DFT results

Co5Y2P2 (P4/mmm)
functional: r2SCAN meta-GGA
magnetic moment per atom: 0.14 Bohr magnetons per atom

alpha-Fe2O3 (R-3c)
functional: MS-B86bl
near-Fermi-level density of states (DOS, window half-width ≈ 0.2 eV): 0.270 states/eV per atom
spin polarisation of the electronic states near the Fermi level: -32.60 %
largest on-site spin moment: 4.170 μB
expt.: ordered moment 4.9 μB (α, for Fe, 4.2 K)

Sb3Se3O2 (I4/mmm), lattice parameters set to Bi3Se3O2 values
functional: r2SCAN+D3(BJ)
calculated Eg: 0.00 eV

Bi2ThLi2 (P-3m1), under 1 GPa pressure
functional: HSE06 hybrid DFT
volume change: -2.361 %

Au2AgSb (Pmmm)
functional: r2SCAN-L
formation energy per atom: 0.08 eV/atom

Rb3K3H4Cl2 (C2)
functional: HISS
remark: doubtful
directional harmonic mean hole mass ⟨1/mh*⟩⁻¹: 2.549 m0

Ca2Ru2O7 (Fd-3m)
functional: GGA-PBEsol
formation energy per atom: -1.85 eV/atom

KAgHgS2 (C2/m), +1.5% biaxial strain in the (010) plane
functional: evGW@r2SCAN
calculated minimum direct band gap: 1.138 eV

NiDySb (P4_2/mmc)
functional: PET-OMat-S (machine-learned potential)
average volume per atom: 22.4 Å3/atom
expt.: NiDySb (F-43m): volume 20.92 Å³/atom (diffraction)

Al3Pu (R-3m)
functional: HISS
remark: not the ground state
magnetic moment per atom: 1.28 Bohr magnetons per atom

CdCo (P6/mmm), up-up-down magnetic order
functional: GGA-PBEsol
average nearest-neighbor distance ⟨dNN⟩: 2.585 Å

ZrPt2Ga (P42/mmc)
functional: MS1
near-Fermi-level density of states (DOS, window half-width ≈ 0.4 eV): 0.514 states/eV per atom

Pb2Sn2MgCdSe6 (C2)
functional: revTPSS
remark: doubtful: it includes the strain energy of another functional's geometry
formation energy per atom: -0.64 eV/atom

Sc2TaNbN4O2 (Pm)
functional: MACE-MPA-0 (machine-learned potential)
VRH shear modulus G: 50.20 GPa
Young's modulus (Voigt–Reuss–Hill average): 136.0 GPa
Poisson's ratio (Voigt–Reuss–Hill average): 0.354
polycrystalline P-wave velocity: 6.027 km/s
speed of sound (shear waves, polycrystal): 2.864 km/s
θD^el: 416.0 K

C6H16O14 (P-1), under 0.5 GPa pressure
functional: G0W0+BSE
binding energy Eb of the lowest-energy direct exciton: 1.210 eV
BSE refractive index at 589 nm: 1.609

Co5CuMo2 (Amm2)
functional: MACE-MPA-0 (machine-learned potential)
bulk elastic modulus: 232 GPa

OsAsSe (P2_1/c)
functional: SCAN0
calculated minimum direct band gap: 2.813 eV

InCaAsS (R3m)
functional: HSE06 hybrid DFT
calculated minimum direct band gap: 1.235 eV

PtTaSe4 (P2/m), under 0.5 GPa pressure
functional: r2SCAN+D3(BJ)
longest Ta bond length in the first coordination shell: 2.601 Å
volume change: -1.485 %

In2Pd2AgNi (P3m1), -2% biaxial strain parallel to (11-20)
functional: HSE06 hybrid DFT
calculated Eg: 0.00 eV

SbSO (I4/mmm)
functional: SevenNet-0 (machine-learned potential)
formation energy per atom: -0.69 eV/atom

Hf2SnGeO8 (Cmmm)
functional: DFT-LDA
remark: doubtful: it includes the strain energy of another functional's geometry
formation energy per atom: -2.89 eV/atom

Cd3Sn3Se5Te (P3m1)
functional: MACE-MPA-0 (machine-learned potential)
stiffness matrix element C44: 19.83 GPa
Poisson's ratio (Voigt–Reuss–Hill average): 0.337
polycrystalline P-wave velocity: 3.326 km/s
speed of sound (shear waves, polycrystal): 1.649 km/s
θD^el: 184.8 K

RhThAs (F-43m)
functional: HSE06 hybrid DFT
me*: 0.25 m0